Calculated properties

[DFT-PBE] wurtzite CdTe (No. 186): shear modulus (Hill average) = 12.82 GPa, Young's modulus (Hill average) = 34.31 GPa, elastic constant C11 = 53.59 GPa, elastic constant C12 = 28.93 GPa, elastic constant C13 = 23.01 GPa, elastic constant C33 = 62.13 GPa [expt.: CdTe (F-43m): shear modulus = 14.2 GPa; CdTe (phase not stated): Young's modulus = 35.9 GPa (polycrystal, 77 K, hot-pressed Irtran)]
[DFT (LDA)] MnFePtNi (No. 47), +1.2% (001) biaxial strain: lattice constant a = 3.628 Å, lattice constant b = 3.638 Å, lattice constant c = 3.610 Å, density = 12.71 g/cm³, mean distance to the nearest neighbour = 2.559 Å, shortest distance from Pt to its first shell of neighbours = 2.559 Å
[MACE-MPA-0 (machine-learned potential)] SrPbZr2O6 (I-42m), +3% biaxial strain in the (001) plane, other dimensions held: lowest optical phonon at the zone centre (negative if imaginary) = -97.63 cm⁻¹
[rVV10] BiTeI (No. 186): volume = 39.2 Å³/atom
[DFT-PBE] L12 Pt3Mn (Pm-3m), spins alternating (111) planes: density = 17.52 g/cm³, mean distance to the nearest neighbour = 2.779 Å
[DFT-HSE06] LaOH (Fddd), at 6 GPa: calculated band gap = 3.14 eV
[DFT-PBE] YAl₄BN₆ (No. 156), pressure: 3 GPa: volume = 10.9 Å³/atom
[Stillinger-Weber (force field)] ordered ZnS₀.₈Te₀.₂ (No. 119): volume = 21.7 Å³/atom
[DFT-HSE06] In₂GaN₃ (No. 156): calculated smallest direct gap = 1.017 eV
[PET-OMat-S (machine-learned potential)] beta-LiGaO₂: volume = 11.2 Å³/atom [expt.: volume = 10.75 Å³/atom (diffraction)]
[DFT-PBE] ZrTa₃Si₄ (No. 25), pressure: 6 GPa: calculated band gap = 0.00 eV
[DFT-PBEsol] Li₉P₂N (No. 166): calculated band gap = 0.94 eV
[DFT-PBEsol] Hg4SeSTe2 (P4/mmm): volume = 24.6 Å³/atom
[DFT-PBE] baddeleyite (ZrO₂), pressure: 7.5 GPa: calculated band gap = 4.05 eV [expt.: ZrO2 (P21/c) at ambient pressure: band gap = 5.5 eV]
[DFT (LDA)] Cu3PS4 (Pm), +1.6% biaxial strain in the (001) plane: volume = 16.9 Å³/atom [expt.: unstrained Cu3PS4 (Pmn21): volume = 17.52 Å³/atom (diffraction)]
[rVV10] GeScGaS₄ (No. 160), at the lattice parameters of GeScSbS₄: mean distance to the nearest neighbour = 2.537 Å, mean distance from the Ga site to its 3 nearest neighbours = 2.431 Å
[SCAN] Ca₃In (No. 225), -1% (001) biaxial strain: density of states within about 0.2 eV of the Fermi level = 0.688 states/eV per atom, mean Fermi velocity = 4.226 10⁵ m/s
[DFT-PBEsol] ordered Ge₁.₅Si₁.₅N₄ (No. 174), -2% (0001) biaxial strain: strain normal to the (0001) plane = 0.942 %
[HSE06@PBE] AlB3N4 (Imm2), at 1.5 GPa: calculated smallest direct gap = 4.164 eV
[DFT-PBE] ordered SrHf₀.₅Ti₀.₅O₃ (No. 123), +1.5% (110) biaxial strain: volume = 13.5 Å³/atom
[optB88-vdW] ZrMo3Se3Te5 (Pm), +2.25% biaxial strain in the (001) plane: density of states within about 0.4 eV of the Fermi level = 0.487 states/eV per atom
[SCAN] MgSn₃O₄ (No. 99): hole mass (harmonic mean over directions) = 0.921 m_e
[DFT-PBEsol] fluorite-type SiO₂: static dielectric constant = 35.1 [expt.: SiO2 (amorphous): static permittivity = 3.9 (298 K)]
[DFT-PBEsol] Y₂CH₂ (No. 119): calculated band gap = 0.35 eV